We ran PBE0 on InSb2S4Cl in C2/m (on the r2SCAN+rVV10 structure) and found that its calculated band gap Eg is 2.80 eV. When it is measured, the band gap is 1.8 eV (UV-vis diffuse reflectance). We ran r²SCAN on CaAlSiN3 in Cc and found that its length of lattice vector a is 9.850 Å, its unit cell dimension b is 5.648 Å, its unit-cell parameter c is 5.041 Å and its angle between the a and c axes is 90.12 degrees. We ran r²SCAN+rVV10 on Na₂Be₄B₄O₁₁ in No. 1 and found that its cohesive energy E_coh is 6.27 eV/atom. We ran SCAN on barium manganese fluoride in No. 36 and found that its c33 is 66.4 GPa, its c44 is 20.9 GPa and its c66 is 24.0 GPa. When CsCu2I3 in Cmcm is calculated with rVV10, the length of lattice vector a is 9.992 Å, the unit cell dimension b is 13.138 Å and the unit-cell parameter c is 6.387 Å. When it is measured, a = 10.548, b = 13.172, c = 6.097 Å (diffraction, on the paper's own axes). When molybdenum diiodide in No. 64 is calculated with PBE0 (remark: it relaxed far from the starting structure), the spin moment at the Mo site is 0.00 Bohr magnetons. When α-tungsten monoboride is calculated with PBE+D3, the B0 is 361 GPa. Experimentally, it has a bulk modulus of 381 GPa (powder, radial X-ray diffraction in a diamond anvil cell to 36 GPa). When hcp Gd in P63/mmc is calculated with LAK, the spin moment at the Gd site is 7.56 Bohr magnetons. When it is measured, the ordered moment is 6.44 μB (single crystal, for Gd, local 4f moment by spin density integration, below saturation at unstated measurement temperature, excludes conduction electron polarization, polarized neutron diffraction). We ran B3LYP on OsTe2 in Pa-3 and found that its enthalpy of formation is -0.11 eV/atom. When trinickel phosphide in No. 82 is calculated with r²SCAN0, the spin moment at the Ni site is 0.92 Bohr magnetons. We ran MS2 on titanium silicon carbide in No. 194 and found that its enthalpy of formation is -0.87 eV/atom. We ran B3LYP on chalcopyrite copper gallium sulfide (remark: the highest polar mode's) and found that its TO phonon frequency at Γ is 344 cm-1. We ran rVV10 on skutterudite CoAs3 in Im-3 and found that its enthalpy of formation is -0.22 eV/atom. We ran HSEsol on BeAlSiO₅H in No. 14 and found that its G (polycrystalline average) is 101 GPa, its Young's modulus (isotropic average) is 250 GPa, its aggregate Poisson's ratio is 0.240, its c11 is 298 GPa, its c12 is 89.3 GPa and its c13 is 107 GPa. When zircon lutetium orthovanadate (r2SCAN-optimized structure) is calculated with LC-ωPBE, the calculated band gap Eg is 9.94 eV. In the lab, LuVO4 (I41/amd) shows a band gap of 3.79 eV (normal-incidence reflectance maximum). When α-bismuth triborate is calculated with r²SCAN, the cell volume per atom is 11.3 Å³/atom. In experiments on it, the volume is 11.13 Å³/atom (diffraction). We ran RPBE on sillenite TiBi₁₂O₂₀ and found that its enthalpy of formation is -1.24 eV/atom. When type-I clathrate K₄Si₂₃ is calculated with BEEF-vdW, the length of lattice vector a is 10.338 Å. Experimentally, it has a = 10.275 Å (clathrate I). When rock-salt rubidium fluoride in No. 225 is calculated with rVV10, the enthalpy of formation is -2.82 eV/atom. Measurements on it find a formation enthalpy of -133 kcal/mol (298 K). When spherocobaltite (cobalt carbonate) is calculated with PBE0, the G (polycrystalline average) is 60.6 GPa, the Young's modulus (isotropic average) is 157 GPa, the aggregate Poisson's ratio is 0.296, the c11 is 260 GPa, the c12 is 108 GPa and the c13 is 78.0 GPa. When spinel cadmium chromium sulfide in No. 227 is calculated with MS2, the cell volume per atom is 19.4 Å³/atom. Experiment gives it a volume of 19.05 Å³/atom (diffraction). We ran BEEF-vdW on CdYb₂S₄ thiospinel and found that its length of lattice vector a is 11.329 Å. In experiments on it, a = 11.056 Å (X-ray powder diffraction). We ran RPBE on trirutile-type nickel tantalate and found that its static dielectric constant κ is 37.8. In the lab, NiTa2O6 (P42/mnm) shows a static permittivity of 25 (ceramic, microwave frequency). When KSi₂P₃ in No. 15 is calculated with rVV10, the enthalpy of formation is -0.38 eV/atom.